DFT results

MgCl2 (P42/mnm), +2% biaxial strain in the (001) plane by PBE+D3 => average volume per atom 23.1 Å3/atom; vs lab value: unstrained MgCl2 (P-3m1): volume = 22.68 Å³/atom (diffraction)
hexagonal NiMg$_{2}$, 10 GPa by PBE => calculated band-gap energy 0.00 eV
GeSiCSn (P3m1, No. 156), +3.6% axial strain in the [0001] direction by MACE-MPA-0 (machine-learned potential) => average volume per atom 19.1 Å3/atom
ordered Al$_{0.5}$In$_{0.5}$N (R-3m, No. 166) by PBEsol => average volume per atom 10.6 Å3/atom